DFT results

Sn3Ti3C4Ge2 (P3m1) (at 1 GPa) was studied in DFT-HSE06, where its D(E) averaged from about 0.4 eV below to about 0.4 eV above E_F equals 0.332 states/eV per atom.

Within DFT-PBEsol, Y₃ZrAs₄ (Cmmm) is found to have an elastic-constant Debye temperature T_D of 370.5 K.

Within DFT-r2SCAN, Ag4In4Se5S3 (P1) (-1% biaxial strain in the (001) plane) is found to have an energy relative to the unstrained structure of 1.123 meV/atom and an average in-plane stress (tensile positive) of -0.643 GPa.

LaLuO3 (P3m1) was studied in DFT-PBEsol, where its average electron effective mass equals 1.07 m_e.

manganese ditelluride (R3̄m) was studied in DFT (LDA) (remark: doubtful: it includes the strain energy of another functional's geometry), where its E_form equals -0.01 eV atom⁻¹. In the lab, MnTe2 (Pa-3) shows a formation enthalpy of -124.7 kJ/mol (powder, 298 K, EMF with liquid electrolyte).

K₂Au₂ZrTe₄ (C222) was studied in LAK, where its E_form equals -0.76 eV atom⁻¹.

Ga₂Al₃N₅ (Imm2) was studied in mBJ (remark: doubtful), where its orientationally averaged effective hole mass (harmonic average) equals 0.975 m_e.

Na₂LiFeH₆ (P3̄m1) was studied in DFT (LDA), where its net magnetic moment μ equals 0.10 μ_B/atom.

Within PET-OMAD-S (machine-learned potential), ZrAuIn (P4̄3m) is found to have an isotropic shear modulus μ (Hill approximation) of 22.34 GPa, a modulus of elasticity (Hill average) of 62.13 GPa, a highest Γ-point phonon frequency of the simulation cell of 210.6 1/cm, a ΔE vs. F4̄3m order of 234.2 meV/atom, a Poisson's ratio (Hill) of 0.391 and a longitudinal wave velocity of the polycrystalline aggregate of 3.583 km/s.

Zr₆GaP₂ (P6̄2m) (+3% biaxial strain in the (0001) plane) was studied in LDA+SOC, where its volume per atom equals 19.0 Å³ per atom.

Y3As4 (I-43d) was studied in DFT-r2SCAN, where its volume per atom equals 22.8 Å³ per atom.

Within DFT-HSE06, potassium tetratitanate (C2/m) (+2.4% uniaxial strain along [010]) is found to have a volume per atom of 13.5 Å³ per atom.

Mn₃Cu₂IrSi₆ (C2/m) was studied in DFT-PBEsol (remark: without LO-TO splitting), where its highest Γ-point phonon frequency equals 364 1/cm.

Within rVV10, Mo₃Se₂S₂Te₂ (Cm) (at 1.5 GPa) is found to have an orientationally averaged effective hole mass (harmonic average) of 0.944 m_e.

Ti₃VCrN₅ (R3m) (+1% biaxial strain in the (0001) plane) was studied in DFT-r2SCAN, where its D(E) averaged from about 0.2 eV below to about 0.2 eV above E_F equals 0.470 states/eV per atom, its spin polarization P close to the Fermi level equals 19.51 % and its highest spin moment of any atom equals 2.422 μ_B.

Within DFT-PBEsol, TiSi₂O₆ (C2) (+3.6% uniaxial strain along [010]) is found to have an orientationally averaged effective hole mass (harmonic average) of 2.558 m_e, an energy relative to the unstrained structure of 2.648 meV/atom and an applied uniaxial stress (σ > 0 for tension) of 1.504 GPa.